We ran PET-MAD-S 1.6 (machine-learned potential) on Pb<sub>3</sub>CaSe<sub>4</sub> [Cmmm] and found that its energy of formation is -1.1 eV per atom.
In the lab, unstrained BeO (hexagonal, P63mc) shows a refractive index of 1.72 (at 589 nm). In the lab, unstrained BeO (wurtzite, P63mc) shows an electronic permittivity of 2.95. When beta-beryllium monoxide (+4.5% [100] uniaxial strain, lateral dimensions fixed) is calculated with r²SCAN+D3(BJ), the lowest optical phonon at the zone centre (negative if imaginary) is 202.2 cm⁻¹, the mean electronic relative permittivity is 2.895 and the long-wavelength refractive index (mean over directions) is 1.702.
When unstrained BaTiO3 (trigonal perovskite, R3m) is measured, the static permittivity is 500 (173 to 203 K, approximate, below 100 MHz). We ran r2SCAN on rhombohedral barium titanium oxide (+2.25% [11-20] uniaxial strain, lateral dimensions fixed) and found that its static permittivity is 34.
When CuAuCs<sub>4</sub>As<sub>2</sub> [C2/m] (uniaxial strain ∥ [100]: +0.75%) is calculated with PBEsol, the calculated smallest direct gap is 0.912 eV.
We ran HSE06 on MnOsAl [P4/nmm] (-2% uniaxial strain along [100]) and found that its lowest optical phonon at the zone centre (negative if imaginary) is 126.7 cm⁻¹.
When ZnHg<sub>4</sub>SeTe<sub>4</sub> [R3m] is calculated with PET-OMAD-S (machine-learned potential), the bulk modulus is 43 GPa.
When LuVO4 (I41/amd) at ambient pressure is measured, the band gap is 3.79 eV (normal-incidence reflectance maximum). When zircon-type LuVO4 [I41/amd] (at 6 GPa) is calculated with PBE0+SOC, the calculated smallest direct gap is 5.292 eV.
When Hg<sub>2</sub>Mn<sub>2</sub>MgTe<sub>5</sub> [Imm2] is calculated with r2SCAN (remark: not the ground state), the lowest optical phonon at the zone centre (negative if imaginary) is 20.74 cm⁻¹.
We ran PBEsol+SOC on ScLaSe<sub>2</sub> [R-3m] and found that its density of states within about 0.2 eV of the Fermi level is 0.568 states/eV per atom and its mean Fermi velocity is 5.602 10⁵ m/s.
We ran HSE06 on Hf3Sn [P63/mmc] and found that its density of states within about 0.2 eV of the Fermi level is 0.600 states/eV per atom.
In experiments on AgCNS (thiocyanate, C2/c), the formation enthalpy is 21 kcal/mol, or 0.228 eV/atom (298 K). We ran PBEsol on AgCNS [R3m] and found that its energy of formation is 0.3 eV per atom.
When MgHg4Se2Te3 [R3m] is calculated with MACE-MPA-0 (machine-learned potential), the bulk modulus is 36 GPa.
We ran LDA on SnGaMn [I4mm] and found that its calculated band gap is 0.0 eV.
When Cu<sub>4</sub>RhPtMg<sub>2</sub> [I4/mmm] is calculated with SevenNet-l3i5 (machine-learned potential), the lowest optical phonon at the zone centre (negative if imaginary) is 53.00 cm⁻¹.
When Mg2CdHgSe4 [Pm] is calculated with SevenNet-0 (machine-learned potential), the bulk modulus is 22 GPa.
We ran LDA on In<sub>2</sub>LiNaSe<sub>4</sub> [I-4] and found that its energy of formation is -0.8 eV per atom.
We ran LDA on trirutile-type Bi<sub>2</sub>MgO<sub>6</sub> ((001) biaxial strain, ε = +1%) and found that its volume is 13 Å³ per atom.
When AgNaC<sub>2</sub> [P4/mmm] is calculated with MGGAC, the mean electron mass is 0.38 electron masses.
Experiment gives unstrained FeB (Pnma) a density of 6.75 g/cm³. When iron monoboride [P-6m2] ((11-20) biaxial strain, ε = +1.5%) is calculated with r2SCAN, the lattice constant a is 2.654 Å, the lattice constant c is 2.714 Å, the density is 6.771 g/cm³, the mean distance to the nearest neighbour is 2.036 Å, the shortest distance from Fe to its first shell of neighbours is 2.036 Å and the longest distance from Fe to its first shell of neighbours is 2.047 Å.
When Al<sub>2</sub>InP<sub>3</sub> [I-4m2] (at p = 6 GPa) is calculated with r²SCAN+rVV10, the calculated smallest direct gap is 1.997 eV.
When Zr2VMo3N6 [P312] is calculated with PBEsol, the volume is 10 Å³ per atom.
We ran HSE06 on TiRuW2N4 [Amm2] and found that its energy of formation is -0.5 eV per atom.
When Zn<sub>3</sub>LiBa<sub>4</sub>Ge<sub>4</sub> [I-42m] is calculated with PET-OMat-S (machine-learned potential), the volume is 27 Å³ per atom.
When ScZrN2 [P4/mmm] (-0.5% uniaxial strain along [110]) is calculated with HSE06, the density of states within about 0.2 eV of the Fermi level is 0.184 states/eV per atom, the mean Fermi velocity is 10.50 10⁵ m/s, the energy relative to the unstrained cell is 0.374 meV/atom and the uniaxial stress, positive in tension is -2.399 GPa.